## Ba2CuO6Te in No. 139
DFT-PBEsol results
ΔH_f: -1.86 eV per atom

## Nb4VCr2N7 in C2/m
MACE-MPA-0 (machine-learned potential) results
ΔH_f: -0.79 eV per atom

## Tl2InScF6 in Fm-3m
DFT-PBEsol results
ΔH_f: -2.56 eV per atom

## CLaOY in No. 160
DFT-PBEsol results
ΔH_f: -1.62 eV per atom

## CsFI5RbSn in No. 44
DFT-r2SCAN results
ΔH_f: -1.46 eV per atom

## BiNbO6Pb2 in No. 123
LAK results
remark: doubtful: it includes the strain energy of another functional's geometry
ΔH_f: -1.67 eV per atom

## GaB2N3 in Cmcm
DFT (LDA) results
remark: doubtful: it includes the strain energy of another functional's geometry
ΔH_f: -0.84 eV per atom

## Cd2HfO4 in No. 55
DFT-r2SCAN results
ΔH_f: -2.30 eV per atom

## Pd3Co2NiSi3 in Pm
DFT-PBEsol results
ΔH_f: -0.57 eV per atom

## INbSb in No. 156
DFT (LDA) results
ΔH_f: -0.28 eV per atom

## CoTi in No. 166
DFT (LDA) results
remark: doubtful: it includes the strain energy of another functional's geometry
ΔH_f: -0.11 eV per atom
experiment: CoTi (Pm-3m): formation enthalpy -82.6 kJ/mol (298 K, direct synthesis calorimetry)

## NaS4W2 in No. 10
DFT-PBEsol results
ΔH_f: -0.71 eV per atom

## CuAl5Se8 in F-43m
DFT (LDA) results
ΔH_f: -0.80 eV per atom

## Hf4SSe7 in No. 156
DFT-PBEsol results
remark: doubtful: it includes the strain energy of another functional's geometry
ΔH_f: -1.36 eV per atom

## SnGeSi2S8 in Imm2
SevenNet-l3i5 (machine-learned potential) results
ΔH_f: -0.19 eV per atom

## Ca2ZrTiO6 in P4/mmm
DFT-PBEsol results
ΔH_f: -3.16 eV per atom

## CMoN3Nb3 in No. 25
optB88-vdW results
remark: doubtful: it includes the strain energy of another functional's geometry
ΔH_f: -0.87 eV per atom

## Ba4ORbSb3 in No. 140
DFT-PBE results
ΔH_f: -1.32 eV per atom

## AlCoTi2 in No. 123
BLYP results
remark: doubtful: it includes the strain energy of another functional's geometry
ΔH_f: -0.29 eV per atom

## lead metastannate in No. 38
DFT-PBEsol results
ΔH_f: -1.48 eV per atom

## Ti3TaSi8 in Cm
PET-OMat-S (machine-learned potential) results
ΔH_f: -0.50 eV per atom

## NbScTe2 in No. 164
DFT-PBE results
ΔH_f: -0.62 eV per atom

## copper cobaltite in No. 74
PBE+U results
ΔH_f: -1.19 eV per atom

## NbTe8W3 in No. 25
DFT (LDA) results
remark: doubtful: it includes the strain energy of another functional's geometry
ΔH_f: -0.18 eV per atom

## In4SbAlAs5P in Cm
DFT-PBE results
ΔH_f: -0.15 eV per atom

## TaNbN2 in P-6m2
vdW-DF-C09 results
remark: doubtful: it includes the strain energy of another functional's geometry
ΔH_f: -1.67 eV per atom

## AuGaSn in No. 107
DFT-PBEsol results
ΔH_f: -0.06 eV per atom

## GaInSSe in No. 156
MACE-MPA-0+D3(BJ) (machine-learned potential) results
ΔH_f: -0.57 eV per atom

## MoPdTe4 in No. 164
DFT-r2SCAN results
remark: doubtful: it includes the strain energy of another functional's geometry
ΔH_f: -0.13 eV per atom

## h-boron nitride
DFT-PBE results
remark: doubtful: it includes the strain energy of another functional's geometry
ΔH_f: -1.23 eV per atom
experiment: formation enthalpy -252.5 kJ/mol (hexagonal, 298 K)

## CoGe2Ni3Si2 in No. 6
DFT-PBE results
ΔH_f: -0.40 eV per atom

## Bi2SeTe2 in No. 166
PET-OMAD-S (machine-learned potential) results
remark: doubtful: it includes the strain energy of another functional's geometry
ΔH_f: -0.30 eV per atom
experiment: formation enthalpy -101.6 kJ/mol, or -0.2106 eV/atom (powder, 298 K, EMF of concentration cells)